Calculations on Hg8SeTe7 (space group P3m1) with Stillinger-Weber (force field) (remark: without LO-TO splitting) yield a highest Γ-point phonon frequency of 200 cm-1.
Calculations on Sr2AsCl (space group R-3m) with PBEsol (remark: without LO-TO splitting) yield a highest Γ-point phonon frequency of 165 cm-1.
Calculations on Sn3SSe5 (space group P3m1) (in the Pt3SSe5 lattice) with r2SCAN+D3(BJ) (remark: without LO-TO splitting) yield a highest Γ-point phonon frequency of 337 cm-1.
With MACE-MPA-0 (machine-learned potential), we obtain for Zr2PdCu (space group P4/mmm) (remark: without LO-TO splitting) a highest Γ-point phonon frequency of 168 cm-1.
With PET-OMAD-S (machine-learned potential), we obtain for ZrRhPdCu (space group Pmmm) (remark: without LO-TO splitting) a highest Γ-point phonon frequency of 216 cm-1.
Calculations on MgRu2Al3 (space group P4/mmm) with r²SCAN (remark: without LO-TO splitting) yield a highest Γ-point phonon frequency of 424 cm-1.
With PET-OMAD-S (machine-learned potential), we obtain for lanthanum orthoniobate (space group P2/c) (remark: without LO-TO splitting) a highest Γ-point phonon frequency of 749 cm-1. As measured, LaNbO4 (monoclinic fergusonite, C2/c) has a highest zone-centre phonon of 803.4 cm⁻¹ (powder, 300 K, Raman spectroscopy).
Calculations on InGa3NAs3 (space group Pm) (biaxially strained by +2% in the (010) plane) with PBEsol (remark: without LO-TO splitting) yield a highest Γ-point phonon frequency of 511 cm-1.
With r²SCAN, we obtain for LT-TiPtGe (biaxially strained by +1.5% in the (110) plane) (remark: without LO-TO splitting) a highest Γ-point phonon frequency of 246 cm-1.
With PET-OMat-S (machine-learned potential), we obtain for TaAgCo2 (space group P4/mmm) (remark: without LO-TO splitting) a highest Γ-point phonon frequency of 237 cm-1.
With HSE06, we obtain for Cs4TeSe (space group P4/mmm) (remark: without LO-TO splitting) a highest Γ-point phonon frequency of 91 cm-1.
Calculations on rhombohedral tetraaluminium tricarbide (space group R-3m) (shear strain of +5.4% between the [0001] and [11-20] directions) with HSE06 (remark: without LO-TO splitting) yield a highest Γ-point phonon frequency of 888 cm-1. Measurements on Al4C3 (R-3m) find a highest zone-centre phonon of 864 cm⁻¹ (the highest of six Raman-active modes, at room temperature, by Raman spectroscopy, on a powder).
Calculations on SrH2CdO2Cl2 (space group P3m1) with MACE-MPA-0 (machine-learned potential) (remark: without LO-TO splitting) yield a highest Γ-point phonon frequency of 3645 cm-1.
With PET-OMat-S (machine-learned potential), we obtain for Ta5Fe (space group P4/mmm) (biaxially strained by -1.2% in the (100) plane) (remark: without LO-TO splitting) a highest Γ-point phonon frequency of 217 cm-1.
With r²SCAN, we obtain for Mg3Zn4O7 (space group R3m) (biaxially strained by +2% in the (0001) plane) (remark: without LO-TO splitting) a highest Γ-point phonon frequency of 653 cm-1.
Calculations on Sc2AgSn (space group Fm-3m) with PET-OMat-S (machine-learned potential) (remark: without LO-TO splitting) yield a highest Γ-point phonon frequency of 195 cm-1.